DFT results

Compound	Symmetry	measured	Functional	Calculated bandgap energy [eV]
Y2CaH4O2	Imm2	-	r²SCANh	3.64
AgSr2LiH6	Fm-3m	-	HSE06	1.54
NbKN2	Pna21	-	HSE06	2.94
Pd2O3F2	C2/m	-	r2SCAN	0.14
Ga3AsS3	Pc	-	HSE06	2.65
Ge3Te2Br2	R-3m	-	HSE06	1.25
Bi2IrCoZr2	I-42d	-	HSE06	1.22
ZnCdNa2F6	R3	-	an optimally tuned hybrid with spin-orbit coupling	8.98
AlGaF6	Imma	-	r²SCAN+rVV10	7.48
CdHgZr	F-43m	-	HSE06	0.32
CdBiO2Br	Cmcm	CdBiO2Br (alloy, I4/mmm): band gap 2.76 eV (nanostructure, diffuse reflectance)	HSE06	2.90
LiBiO2	Ibam	-	DD-r²SCANH with spin-orbit coupling	3.83
Pt2RbS3	R-3m	-	HSE06	2.17
Ti2LiSbO6	R3	-	r2SCAN	2.50
Zn4SBr6	F-43m	-	HSE06	4.26
TaCo2CsSe6	P-31m	-	HSE06	0.91